* MnI2 [P4/mmm]: PBE+D3(BJ) (remark: not the ground state) calculated E_g 0.00 eV [observed: MnI2 (P-3m1): band gap 4.4 eV (film, 1 layer, scanning tunnelling microscopy and spectroscopy)]
* monoclinic MgO₂Zn [Cm], -2% uniaxial strain along [100]: DFT-PBE lattice parameter a 11.63 Å, lattice parameter b 3.323 Å, c-axis lattice parameter 7.777 Å, crystal density 4.150 g cm⁻³, mean distance to the closest neighbouring atom 1.988 Å, minimum first-shell distance around Zn 1.985 Å
* monoclinic MgO₃Si [C2/m], +3% biaxial strain in the (100) plane: DFT (LDA) lattice parameter a 12.03 Å, lattice parameter b 2.970 Å, c-axis lattice parameter 5.736 Å, crystal density 3.327 g cm⁻³, mean distance to the closest neighbouring atom 1.715 Å, minimum first-shell distance around Si 1.605 Å [observed: unstrained MgO3Si (phase not stated): density 3.19 g/cm³ (monoclinic)]
* Cd2PtZn [P4/mmm], -3.6% biaxial strain in the (001) plane, other dimensions held: DFT-PBEsol mean distance to the closest neighbouring atom 2.765 Å, minimum first-shell distance around Pt 2.770 Å, longest center-to-vertex distance in the Pt coordination polyhedron 2.834 Å
* trigonal Mg₂SSe [P3m1]: DFT-PBE formation energy -1.34 eV/atom
* PtNi3Si4 [Pmc21]: revTPSS calculated E_g 0.00 eV
* cubic Pb₄S₃Se [Pm3̄m]: DFT-PBE (remark: without LO-TO splitting) top zone-centre optical mode 103 cm-1
* hexagonal BiBrTe [P6₃mc]: r2SCAN+D3(BJ) atomic volume 35.3 Å³/atom